At the r2SCAN level, an Au substitutional on Co (Au_{Co}) (10-fold site) in NiCo₂Ge₂ (space group Pmma) (1/12 substitution) shows a density of electronic states g(E) within roughly 0.4 eV on either side of the Fermi level of 0.540 states/eV per atom, a spin polarisation near the Fermi level of -8.55 % and a maximum site-projected spin moment of 0.646 μ_B.
At the HSE06 level, Ga₅AlP₄As₂ (010) (space group Cm) (11.7 Å thick layer) shows a computed energy band gap of 1.71 eV.
According to optPBE-vdW, Ba₃In₂O₄S₂ (101) (space group I4/mmm) (8.4 Å thick layer) (remark: doubtful: it includes the strain energy of another functional's geometry) has a surface formation energy of 0.80 J m⁻².
According to PET-OMat-S+D3(BJ) (machine-learned potential), a two-dimensional structure of In₃GaSe₃S (space group Pmc2₁) (2L) has an energy of cleavage of 0.31 J m⁻².
According to HSE12, MgIn₂Se₄ (101) (space group I4̄2m) (15.5 Å thick layer) has a computed energy band gap of 2.21 eV.
According to BEEF-vdW, Pt₆Ni₅Al (space group C2/m) (remark: doubtful: it includes the strain energy of another functional's geometry) has an E_f of -0.24 eV per atom.
According to PBEsol, the (11-20) surface of LaIrAs2 (space group R-3m) (4.1 Å film) has a surface formation energy of 1.16 J m⁻².
At the r2SCAN level, NbSn₂ (100) (space group I4/mcm) (10.3 Å thick layer) shows a work function Φ of 4.61 eV.
According to r2SCAN, GaAlNSb (010) (space group Cc) (3.7 Å thick layer) has an IP of 5.40 eV.
According to HSE06, a two-dimensional structure of Mo₂VSe₆ (space group Cm) (1 monolayer) (remark: doubtful: it includes the strain energy of another functional's geometry) has an E_f of -0.74 eV per atom.
According to r2SCAN, Sr₂PtIn₆ (101̄0) (space group P3̄m1) (5.7 Å thick layer) has a mean nearest-neighbour (NN) spacing of 2.912 angstrom, a slab thickness between the outermost nuclei of 3.550 angstrom and a minimum interatomic distance of 2.723 angstrom.
According to PBEsol, KAuO₂ (100) (space group Cmcm) (4.3 Å thick layer) has a conduction band minimum below the vacuum level of 1.93 eV.
At the PBEsol level, MnFe₄ (space group Fmmm) shows a density of electronic states g(E) within roughly 0.2 eV on either side of the Fermi level of 1.043 states/eV per atom, a spin polarisation near the Fermi level of 43.61 % and a maximum site-projected spin moment of 2.208 μ_B.
At the PBEsol level, a neutral Ba-on-Ce antisite defect (Ba_{Ce}) in BaCe₂ZnS₅ (space group I4/mcm) (36-atom host supercell) shows a total magnetic moment per cell of 6 μ_B and a maximum site-projected spin moment of 0.809 μ_B.
According to r2SCAN, the (110) surface of HfTiTe4 (space group Imma) (11.0 Å film) has a surface formation energy of 0.36 J m⁻².
At the AK13 level, Zn₈SeTe₇ (space group P3m1) shows a computed largest spacing between adjacent energy levels near the Fermi level of 1.749 eV and a computed ε(lowest unoccupied) − ε(highest occupied) of 1.749 eV.
At the LDA level, the (001) surface of rock-salt TaC (space group Fm-3m) (11.1 Å film) shows a work function Φ of 4.06 eV. Measurements on it find a work function of 4.3 eV ((001) face, experiment quoted from Aizawa).
At the r2SCAN level, a Ga substitutional on Cd (Ga_{Cd}) in stannite-type Cu₂CdGeTe₄ (1/5 substitution) shows a lattice parameter a of 6.164 angstrom, a lattice constant c of 12.04 angstrom, a mean distance between the dopant and its 4 nearest neighbours of 2.692 angstrom and a relative change in mean atomic volume of -0.132 %.
According to MACE-MPA-0 (machine-learned potential), a neutral B interstitial defect (Bᵢ) in Sr₃Ta₂O₇ (space group I4/mmm) (24-atom simulation cell, with respect to the elemental phases) has a defect formation energy of 1.26 eV.
At the HISS level, a Pd substitutional on Ni (Pd_{Ni}) (site 2 of 2) in MgNi₂SbO₆ (space group R3) (1/8 substitution) shows a total magnetic moment per cell of 12 μ_B and a maximum site-projected spin moment of 1.680 μ_B.
At the HSE06 level, LaIrZn (112̄0) (space group P6̄m2) (6.5 Å thick layer) shows a work function Φ of 3.37 eV.
At the mTASK level, the (001) surface of SrPd5Bi2 (space group Immm) (11.5 Å film) shows a work function Φ of 3.96 eV.
According to r2SCAN, MgZn₅STe₂Se₃ (space group Pm) has a computed energy band gap of 1.60 eV.
According to r²SCAN+SOC, the (001) surface of LaPb (space group I41/amd) (5.5 Å film) has a work function Φ of 2.69 eV.